Computed values

crystal & symmetry & case & method & remark & result & observed \\
\hline
delta-titanium(II) hydride & - & at 6 GPa & DFT-PBE & - & lattice constant a 4.365 Å; density ρ 3.985 g cm⁻³; average nearest-neighbor distance 1.890 Å; shortest Ti–X distance (X in the first shell) 1.890 Å; largest Ti–ligand distance in the first coordination shell 1.890 Å; relative volume variation -3.873 % & TiH2 (Fm-3m) at ambient pressure: a = 4.453 Å (powder, 295 K, X-ray diffraction); TiH2 (fcc, Fm-3m) at ambient pressure: density = 3.75 g/cm³ \\
monoclinic sodium nickel dioxide & - & - & PBE+U & without LO-TO splitting & maximum zone-center phonon frequency (no LO-TO splitting) 583 cm⁻¹ & - \\
WSeTe & - & atomically thin sheet & WC & - & theoretical energy gap 1.32 eV & - \\
α-quartz silicon(IV) oxide & - & ε_[0001] = -1%, uniaxial & DFT-PBEsol & - & atomic volume 12.8 Å^3/atom & unstrained SiO2 (P3121): volume = 12.58 Å³/atom (diffraction) \\
YScGa$_2$N$_4$ & Cm, monoclinic & - & DFT-PBE & - & lowest optical-branch frequency at the BZ center (negative for an imaginary mode) -217.6 cm⁻¹; mean clamped-ion dielectric constant 9.720; n$_{avg}$ (long-wavelength limit, mean over directions) 3.118 & - \\
SrMnBi2 & I-4m2 & +0.75% uniaxial strain along [110] & DFT-r2SCAN & doubtful: so small a gap may close between the k-points & theoretical energy gap 0.02 eV & - \\
GaAl & R-3m, rhombohedral & - & DFT (LDA) & - & N(E) within ~0.2 eV of E$_F$ 0.383 states/eV per atom & - \\
Ga$_2$SeS & - & atomically thin sheet, biaxial strain ε$_∥$ = +2% & DFT-r2SCAN & doubtful & valence band maximum below the vacuum level 6.34 eV & - \\
cubic zinc(II) sulfide & - & shear strain of +3% between the [110] and [001] directions & Stillinger-Weber (force field) & - & strain-induced change in total energy 1.356 meV/atom; tangential stress 0.752 GPa & - \\
Ge$_3$Si & R-3m, rhombohedral & +3% biaxial strain parallel to (0001) & DFT-PBEsol & - & atomic volume 23.1 Å^3/atom & - \\
černýite (copper cadmium tin sulphide) & - & - & DFT-r2SCAN & - & enthalpy of formation -0.53 eV/atom & - \\
niobium(IV) sulfide & - & atomically thin sheet & DFT-r2SCAN & - & E$_{vac}$ − E$_F$ 6.19 eV & - \\
SnNbGe2 & P-4m2 & - & DFT-PBE & - & lowest optical-branch frequency at the BZ center (negative for an imaginary mode) 19.05 cm⁻¹ & - \\
PtGa2 & I4/mcm & - & DFT-PBE & - & enthalpy of formation -0.48 eV/atom & - \\
LiNbO3-type lithium metatantalate & - & ε_[11-20] = -2%, uniaxial & PET-MAD-S 1.6 (machine-learned potential) & - & strain-induced change in total energy 2.709 meV/atom; σ$_{uniaxial}$ (tensile > 0) -4.127 GPa & - \\
Sr2NiMoO6 & Fm-3m & at 4.5 GPa & DFT-PBE & - & lattice constant a 7.849 Å; density ρ 5.851 g cm⁻³; average nearest-neighbor distance 2.097 Å; average Ni-site bond length (6 nearest neighbors) 2.009 Å & - \\
MnFe$_2$ & C2/m, monoclinic & - & PET-OMat-S (machine-learned potential) & doubtful & enthalpy of formation 0.07 eV/atom & - \\
manganese gallium nitride & Pm-3m, cubic & nonmagnetic calculation & DFT-PBE & - & N(E) within ~0.4 eV of E$_F$ 1.381 states/eV per atom & - \\
W$_3$Ru$_3$P$_2$ & Pm, monoclinic & - & PET-OMat-S (machine-learned potential) & - & modulus of rigidity (Hill average) 89.78 GPa; VRH-averaged elastic modulus E 239.1 GPa; Poisson's ratio ν$_H$ in the Hill approximation 0.332; longitudinal sound speed in the polycrystalline material 5.221 km/s; aggregate shear-wave velocity V$_S$ 2.621 km/s; Debye temperature derived from elastic moduli 358.4 K & - \\
CdMn3Te4 & P-3m1 & spins alternating (10-10) planes & vdW-DF-C09 & - & N(E) within ~0.4 eV of E$_F$ 0.329 states/eV per atom; maximum local spin moment 4.265 μ_B & - \\
LaPdAl$_3$ & I4mm, tetragonal & - & DFT-PBE & without LO-TO splitting & maximum zone-center phonon frequency (no LO-TO splitting) 313 cm⁻¹ & - \\
Mo$_2$Se$_3$Te & P-6m2, hexagonal & P3m1 configuration, 15% heteroatomic pairs & optB88-vdW & doubtful: it includes the strain energy of another functional's geometry & relative energy vs. the P3m1 ordering with 6% heteroatomic pairs 1.099 meV/atom & - \\
Ta$_2$SbAsO$_{10}$ & Pm, monoclinic & at 10 GPa & optB86b-vdW & - & N(E) within ~0.4 eV of E$_F$ 0.052 states/eV per atom & - \\
Al$_2$Cu & P-3m1, trigonal & +1% biaxial strain parallel to (0001) & DFT-r2SCAN & without LO-TO splitting & maximum zone-center phonon frequency (no LO-TO splitting) 352 cm⁻¹ & - \\
WMoO$_4$ & P-42$_1$m, tetragonal & - & DFT-PBE & - & theoretical energy gap 0.00 eV & - \\
HfWO$_4$ & P2$_1$, monoclinic & - & DFT-PBEsol & doubtful: the gap is so narrow that the bands may be crossed or inverted & theoretical energy gap 0.13 eV & - \\
BST 50/50 & Fm-3m, cubic & +0.75% biaxial strain parallel to (001) & rigid-ion Morse (force field) & - & atomic volume 12.6 Å^3/atom & - \\
Ni2AgCu & Fm-3m & - & PET-OMat-S (machine-learned potential) & without LO-TO splitting & maximum zone-center phonon frequency (no LO-TO splitting) 233 cm⁻¹ & - \\
cadmium metastannate & C2/m, monoclinic & +2.4% biaxial strain parallel to (100) & DFT-PBEsol & - & electron effective mass 0.21 m_e & - \\
TiGeO$_4$ & Pmmm, orthorhombic & ε_[100] = +2%, uniaxial & GLLB-SC & - & directional harmonic mean hole mass ⟨1/m$_h$*⟩⁻¹ 2.151 m_e & - \\
B20 cobalt monosilicide & P2$_1$3, cubic & -0.5% biaxial strain parallel to (001) & PET-OMat-S (machine-learned potential) & - & atomic volume 10.8 Å^3/atom & - \\
WMoSe2Te2 & P3m1 & +2% biaxial strain in the (0001) plane, other dimensions held & HSE06@PBE & doubtful: the step to a band edge, which was taken from another method's bands, may not hold here & theoretical minimum direct band gap 1.522 eV & - \\